Computed values

DFT-PBEsol gives rhombohedral Eu-Ca compound EuCa6 (space group R-3) a volume of 39.9 Å³ per atom.

DFT-PBEsol predicts that trigonal Cd2Zn4S3Se3 (space group P3m1) has a lattice constant a of 3.967 Å, a lattice constant c of 19.85 Å, a density of 5.029 g/cm³ and a mean distance to the nearest neighbour of 2.409 Å.

DFT-r2SCAN gives tetragonal FeCo2Ir2ZnGa2 (space group P-4m2) a density of states within about 0.4 eV of the Fermi level of 0.462 states/eV per atom, a spin polarisation near the Fermi level of -28.85 %, a largest spin moment on one atom of 3.131 μB and an energy relative to the P4mm order of -0.416 meV/atom.

In experiments on unstrained HfSi2 (Cmcm), the band gap is 0 eV (metallic, no gap). r²SCAN+SOC predicts that HfSi2 (space group P6222) (on the lattice of TiSi2) has a theoretical band gap of 0.00 eV.

PBEsol+DMFT predicts that tetragonal Co-Pd-Ga compound CoPd4Ga5 (space group P4/mmm) (fixed CoPd4Al5 cell) has a largest lasting moment of a d shell in the paramagnet of 0.351 μB, a largest instantaneous moment of a d shell of 1.358 μB and a mass enhancement of the quasiparticles of 1.244.

DFT (LDA) gives tetragonal Pd-Ni-Bi compound Pd6NiBi (space group P4/mmm) (-2% strain applied along the [001] axis) a volume of 14.7 Å³ per atom.

G0W0+BSE predicts that triclinic AlBrF (space group P-1) has a binding energy of the lowest direct exciton of 0.780 eV, an energy of the lowest bright exciton of 4.499 eV and a refractive index at 589 nm with excitons of 1.946.

DFT-PBEsol predicts that tetragonal TaGeSb (space group P4/nmm) has a density of states within about 0.2 eV of the Fermi level of 0.296 states/eV per atom.

DFT-PBEsol predicts that Gd2MoO2 (space group I4/mmm) has a volume of 19.0 Å³ per atom.

rev-vdW-DF2 gives trigonal MgAl2SnO6 (magnesium aluminum tin oxide) (space group P-3m1) (under 4.5 GPa pressure) (remark: doubtful: the gap is so narrow that the bands may be crossed or inverted) a theoretical band gap of 0.02 eV.

DFT-PBEsol predicts that CdTl4P4Se (space group R3m) (+1.2% uniaxial strain along [1-100]) has a theoretical band gap of 0.00 eV.

WC gives orthorhombic potassium niobate (space group Amm2) (remark: doubtful: a reported test of magnetic order or of stability may not show what is said of it) an electron effective mass of 0.53 electron masses.

DFT-PBEsol gives tetragonal Co-Ag compound CoAg7 (space group I4/mmm) a density of states within about 0.4 eV of the Fermi level of 0.655 states/eV per atom, a shear modulus (Hill average) of 40.39 GPa, a Young's modulus (Hill average) of 109.3 GPa, a largest spin moment on one atom of 1.742 μB, a Poisson's ratio (Hill average) of 0.354 and a longitudinal speed of sound in a polycrystal of 4.110 km/s.

Experimentally, WB2 (P63/mmc) has a band gap of 0 eV (metallic, no gap). SCAN predicts that hP12-tungsten diboride (space group P63/mmc) has a theoretical band gap of 0.00 eV.

DFT (LDA) gives tetragonal Ni5GeAs (space group P4/mmm) (remark: doubtful: it includes the strain energy of another functional's geometry) a formation energy of -0.26 eV per atom.

DFT-r2SCAN predicts that trigonal Hf5NbC3 (hafnium niobium carbide) (space group P31m) has a theoretical band gap of 0.00 eV.

AM05 gives monoclinic Mo-Pt-Co compound MoPtCo (space group P21/m) a density of states within about 0.2 eV of the Fermi level of 0.883 states/eV per atom, a spin polarisation near the Fermi level of -21.93 % and a largest spin moment on one atom of 0.609 μB.

PBEsol+SOC predicts that tetragonal EuSrTi2O6 (europium strontium titanium oxide) (space group I-42m) (under 2 GPa pressure) has a density of states within about 0.2 eV of the Fermi level of 0.814 states/eV per atom, a largest spin moment on one atom of 6.379 μB and a largest orbital moment on one atom, in size of 0.562 μB.

r²SCAN+SOC gives Mo2WPt6Cu3 (space group Cmmm) (+1% biaxial strain in the (001) plane) a theoretical band gap of 0.00 eV.

As measured, HgS (F-43m) has a volume of 25.05 Å³/atom (diffraction). DFT-HSE06 gives HgS (space group P3m1) a volume of 26.0 Å³ per atom.

DFT-PBEsol predicts that tetragonal Fe5WSi4 (iron tungsten silicide) (space group P4/mmm) (remark: without LO-TO splitting) has a highest zone-center phonon of 494 cm⁻¹.

DFT-PBEsol gives monoclinic SbAlO3 (space group Cm) a volume of 11.7 Å³ per atom.

PET-OMAD-S (machine-learned potential) predicts that tetragonal Sr2CaPBi (space group P4/mmm) has a formation energy of -0.95 eV per atom.

LDA (VWN) gives tetragonal Pd-Au-Sn compound PdAu6Sn (space group I4/mmm) a density of states within about 0.2 eV of the Fermi level of 0.270 states/eV per atom.